First-principles data

hybrid DFT (HSE06) gives hexagonal Bi1 F6 Hg1 Rb1 [P-6] a calculated electronic band gap of 4.52 eV.
In the lab, TlInS2 (layered, C2/c) shows a band gap of 2.28 eV (fundamental absorption edge). GW (G₀W₀@r2SCAN) gives TlInS2 [I-4m2] (start: r²SCAN) a calculated electronic band gap of 2.43 eV.